First-principles data

r²SCAN gives rhombohedral AgLaO2 in R-3m, rhombohedral an E_rel (chalcopyrite) of 280 meV per atom.
derived from G₀W₀@HSE06 gives alpha-Cl2Hg3S2 in I213, cubic a band gap increase from HSE06 to G0W0 of 0.74 eV.
r2SCAN+U gives Mn3(P2O7)2 in P21/c a heat of formation of -2.35 eV/atom.
r²SCAN predicts that cubic IrMoTi2 in Fm-3m, cubic has a magnetization M of 0.00 μ_B/atom.
r²SCAN gives tetragonal B2Fe3 in P4/mbm, tetragonal a cell volume per atom of 8.8 Å3/atom.
r²SCAN gives tetragonal CoCuSn2Zr2 in I-42d, tetragonal a volumetric mass density of 7.76 g/cm3, a decomposition energy ΔEd (compound minus competing phases) of -81 meV per atom and a cohesive energy per atom of 4.95 eV/atom.
r2SCAN+U predicts that rhombohedral Cu3Fe2MgO8 in R-3m, rhombohedral has a maximum magnetic moment on an individual atom of 3.71 μB, a spontaneous magnetization of 0.41 T, an absolute spin polarisation at the Fermi level of 100 % and a min(E_non-FM) − EFM of -179.8 meV per magnetic atom.
derived from diffusion Monte Carlo on cohesion (with LDA's fixed nodes) and from the RPA on formation and cohesion (on r2SCAN's orbitals) gives monoclinic Ba2S3 in C2/m, monoclinic a RPA underestimation of the cohesive energy of 0.17 eV/atom.
r²SCAN gives orthorhombic CaNi2O4 in Cmcm, orthorhombic (remark: the magnetic order is undecided) a magnetization M of 0.29 μ_B/atom.
r2SCAN+rVV10 predicts that a (001) slab of monoclinic BiHgSb in C2/m, monoclinic has a surface energy of 0.34 J/m².
r²SCAN gives rhombohedral AuPSi in R3m, rhombohedral an elastic shear modulus of 43 GPa and an elastic modulus of 110 GPa.
Experiment gives RuSbTe (P21/c) a band gap of 0.5 eV. HSE06 predicts that arsenopyrite-type RuSbTe has a theoretical bandgap energy of 1.07 eV.
r2SCAN+U predicts that MnV2O5 in Cmcm has a volumetric mass density of 3.73 g/cm3 and a decomposition energy ΔEd (compound minus competing phases) of 15 meV per atom.
r²SCAN gives a (021) slab of monoclinic Li3PaSe4 in P2/c, monoclinic a surface energy of 0.41 J/m².
Experiment gives Cl4NaSc (Pbcn) a volume of 25.52 Å³/atom (diffraction). r2SCAN+rVV10 gives orthorhombic Cl4NaSc in Pbcn, orthorhombic a cell volume per atom of 24.6 Å3/atom.
Measurements on Ba3NiO9Sb2 (P63mc) find a volume of 14.15 Å³/atom (diffraction). r²SCAN predicts that hexagonal Ba3NiO9Sb2 in P63/mmc, hexagonal has a cell volume per atom of 14.2 Å3/atom.